First-principles data

orthorhombic NiFeO(PO4) in Pnma, for T = 600 K by r²SCAN+U => lattice thermal conductivity 2.6 W/(m K), isotopically pure lattice thermal conductivity 2.6 W/(m K), phonon thermal conductivity κph in grains of size 100 nm 2.3 W/(m K), phonon thermal diffusivity Dph 0.78 mm²/s, heat capacity at constant volume (Cv) 3.38 MJ/(m³ K), anharmonic linewidth/frequency (heat-capacity-weighted, %) 5.0
tetragonal Cu2InBS4 in I-4, for T = 300 K by r2SCAN => lattice thermal conductivity 4.3 W/(m K), isotopically pure lattice thermal conductivity 4.3 W/(m K), phonon thermal conductivity κph in grains of size 100 nm 2.4 W/(m K), phonon thermal diffusivity Dph 2.1 mm²/s, heat capacity at constant volume (Cv) 2.03 MJ/(m³ K), anharmonic linewidth/frequency (heat-capacity-weighted, %) 3.5
tetragonal CeCdAsO in P4/nmm, for T = 300 K by r2SCAN => lattice thermal conductivity 2.4 W/(m K), isotopically pure lattice thermal conductivity 2.4 W/(m K), phonon thermal conductivity κph in grains of size 100 nm 1.8 W/(m K), phonon thermal diffusivity Dph 1.2 mm²/s, heat capacity at constant volume (Cv) 1.90 MJ/(m³ K), anharmonic linewidth/frequency (heat-capacity-weighted, %) 4.7
rhombohedral Li2Ni3AsO8 in R-3, for T = 600 K by r²SCAN+U => lattice thermal conductivity 9.6 W/(m K), isotopically pure lattice thermal conductivity 9.7 W/(m K), phonon thermal conductivity κph in grains of size 100 nm 6.7 W/(m K), phonon thermal diffusivity Dph 2.4 mm²/s, heat capacity at constant volume (Cv) 3.93 MJ/(m³ K), anharmonic linewidth/frequency (heat-capacity-weighted, %) 1.7
trigonal MnPtGeO6 in P-31c, for T = 600 K by r²SCAN+U => lattice thermal conductivity 6.5 W/(m K), isotopically pure lattice thermal conductivity 6.5 W/(m K), phonon thermal conductivity κph in grains of size 100 nm 5.2 W/(m K), phonon thermal diffusivity Dph 1.7 mm²/s, heat capacity at constant volume (Cv) 3.89 MJ/(m³ K), anharmonic linewidth/frequency (heat-capacity-weighted, %) 2.4
monoclinic Ca2BiF in P2_1/c, for T = 300 K by r²SCAN+rVV10 => lattice thermal conductivity 1.6 W/(m K), isotopically pure lattice thermal conductivity 1.6 W/(m K), phonon thermal conductivity κph in grains of size 100 nm 1.1 W/(m K), phonon thermal diffusivity Dph 1.1 mm²/s, heat capacity at constant volume (Cv) 1.49 MJ/(m³ K), anharmonic linewidth/frequency (heat-capacity-weighted, %) 3.5
YInSe3 in P3m1, at 300 K by r²SCAN+rVV10 => lattice thermal conductivity 5.7 W/(m K), isotopically pure lattice thermal conductivity 5.8 W/(m K), phonon thermal conductivity κph in grains of size 100 nm 3.7 W/(m K), phonon thermal diffusivity Dph 4.2 mm²/s, heat capacity at constant volume (Cv) 1.38 MJ/(m³ K), anharmonic linewidth/frequency (heat-capacity-weighted, %) 1.3
hexagonal FeInO3, for T = 600 K by r²SCAN+U => lattice thermal conductivity 9.4 W/(m K), isotopically pure lattice thermal conductivity 9.5 W/(m K), phonon thermal conductivity κph in grains of size 100 nm 6.4 W/(m K), phonon thermal diffusivity Dph 2.9 mm²/s, heat capacity at constant volume (Cv) 3.27 MJ/(m³ K), anharmonic linewidth/frequency (heat-capacity-weighted, %) 3.4
tetragonal SnGeMoO6 in P4_2nm, for T = 600 K by r2SCAN => a-axis lattice thermal conductivity 5.3 W/(m K), b-direction phonon thermal conductivity kph 5.3 W/(m K), lattice part of the thermal conductivity along c 6.0 W/(m K)
rhombohedral Ca6N2Se3 in R-3c, for T = 300 K by r2SCAN => a-axis lattice thermal conductivity 2.2 W/(m K), b-direction phonon thermal conductivity kph 2.2 W/(m K), lattice part of the thermal conductivity along c 3.6 W/(m K)
21R-silicon carbide in R3m, for T = 300 K by r2SCAN => lattice thermal conductivity 370 W/(m K), isotopically pure lattice thermal conductivity 410 W/(m K), phonon thermal conductivity κph in grains of size 100 nm 87 W/(m K), phonon thermal diffusivity Dph 170 mm²/s, heat capacity at constant volume (Cv) 2.15 MJ/(m³ K), anharmonic linewidth/frequency (heat-capacity-weighted, %) 0.13; vs lab value: SiC (6H, P63mc): thermal conductivity 4.9 W/(cm K) (300 K)
triclinic AuSc3O6 in P-1, for T = 600 K by r2SCAN => lattice thermal conductivity 3.9 W/(m K), isotopically pure lattice thermal conductivity 3.9 W/(m K), phonon thermal conductivity κph in grains of size 100 nm 3.2 W/(m K), phonon thermal diffusivity Dph 1.2 mm²/s, heat capacity at constant volume (Cv) 3.35 MJ/(m³ K), anharmonic linewidth/frequency (heat-capacity-weighted, %) 5.3
monoclinic GdCu2O4 in C2/c, for T = 300 K by r2SCAN => a-axis lattice thermal conductivity 14 W/(m K), b-direction phonon thermal conductivity kph 15 W/(m K), lattice part of the thermal conductivity along c 14 W/(m K)
monoclinic SrMg3(P2O7)2 in P2_1/c, for T = 600 K by r2SCAN => a-axis lattice thermal conductivity 2.1 W/(m K), b-direction phonon thermal conductivity kph 1.9 W/(m K), lattice part of the thermal conductivity along c 2.2 W/(m K)
rhombohedral Sr2InRh3O8 in R3m, for T = 600 K by r2SCAN => a-axis lattice thermal conductivity 2.0 W/(m K), b-direction phonon thermal conductivity kph 2.0 W/(m K), lattice part of the thermal conductivity along c 0.83 W/(m K)
Bi3Al5O12 in Ia-3d, at 300 K by r2SCAN => lattice thermal conductivity 2.4 W/(m K), isotopically pure lattice thermal conductivity 2.4 W/(m K), phonon thermal conductivity κph in grains of size 100 nm 2.0 W/(m K), phonon thermal diffusivity Dph 0.90 mm²/s, heat capacity at constant volume (Cv) 2.64 MJ/(m³ K), anharmonic linewidth/frequency (heat-capacity-weighted, %) 3.7
DyWB4 in Pbam, at 600 K by r2SCAN => lattice thermal conductivity 15 W/(m K), isotopically pure lattice thermal conductivity 16 W/(m K), phonon thermal conductivity κph in grains of size 100 nm 8.0 W/(m K), phonon thermal diffusivity Dph 4.3 mm²/s, heat capacity at constant volume (Cv) 3.47 MJ/(m³ K), anharmonic linewidth/frequency (heat-capacity-weighted, %) 0.94
rhombohedral CdInPSe in R3m, for T = 300 K by r²SCAN+rVV10 => lattice thermal conductivity 9.7 W/(m K), isotopically pure lattice thermal conductivity 9.8 W/(m K), phonon thermal conductivity κph in grains of size 100 nm 4.4 W/(m K), phonon thermal diffusivity Dph 6.7 mm²/s, heat capacity at constant volume (Cv) 1.44 MJ/(m³ K), anharmonic linewidth/frequency (heat-capacity-weighted, %) 1.5
half-Heusler ScPdSb in F-43m, for T = 600 K by r2SCAN => lattice thermal conductivity 6.2 W/(m K), isotopically pure lattice thermal conductivity 6.3 W/(m K), phonon thermal conductivity κph in grains of size 100 nm 4.3 W/(m K), phonon thermal diffusivity Dph 3.2 mm²/s, heat capacity at constant volume (Cv) 1.92 MJ/(m³ K), anharmonic linewidth/frequency (heat-capacity-weighted, %) 1.1
tetragonal Mg2Zn3SeS4 in I-4m2, for T = 600 K by r2SCAN => lattice thermal conductivity 5.9 W/(m K), isotopically pure lattice thermal conductivity 6.0 W/(m K), phonon thermal conductivity κph in grains of size 100 nm 3.8 W/(m K), phonon thermal diffusivity Dph 3.1 mm²/s, heat capacity at constant volume (Cv) 1.88 MJ/(m³ K), anharmonic linewidth/frequency (heat-capacity-weighted, %) 3.2
tetragonal iron oxyfluoride (FeOF) in P4_2/m, for T = 600 K by r²SCAN+U => lattice thermal conductivity 4.0 W/(m K), isotopically pure lattice thermal conductivity 4.0 W/(m K), phonon thermal conductivity κph in grains of size 100 nm 3.5 W/(m K), phonon thermal diffusivity Dph 1.1 mm²/s, heat capacity at constant volume (Cv) 3.56 MJ/(m³ K), anharmonic linewidth/frequency (heat-capacity-weighted, %) 4.8
double perovskite Ba2ZnMoO6, for T = 300 K by r2SCAN => lattice thermal conductivity 4.2 W/(m K), isotopically pure lattice thermal conductivity 4.2 W/(m K), phonon thermal conductivity κph in grains of size 100 nm 3.3 W/(m K), phonon thermal diffusivity Dph 1.6 mm²/s, heat capacity at constant volume (Cv) 2.55 MJ/(m³ K), anharmonic linewidth/frequency (heat-capacity-weighted, %) 2.7
X2-erbium monosilicate, for T = 300 K by r2SCAN => lattice thermal conductivity 3.7 W/(m K), isotopically pure lattice thermal conductivity 3.7 W/(m K), phonon thermal conductivity κph in grains of size 100 nm 2.5 W/(m K), phonon thermal diffusivity Dph 1.6 mm²/s, heat capacity at constant volume (Cv) 2.31 MJ/(m³ K), anharmonic linewidth/frequency (heat-capacity-weighted, %) 1.8; vs lab value: thermal conductivity 2.7 W/(m K) (polycrystal, 295 K, approximate measured value quoted from Tian 2016)
cubic Ba2CrTaO6 in Fm-3m, for T = 300 K by r²SCAN+U => lattice thermal conductivity 11 W/(m K), isotopically pure lattice thermal conductivity 11 W/(m K), phonon thermal conductivity κph in grains of size 100 nm 6.6 W/(m K), phonon thermal diffusivity Dph 4.4 mm²/s, heat capacity at constant volume (Cv) 2.54 MJ/(m³ K), anharmonic linewidth/frequency (heat-capacity-weighted, %) 1.1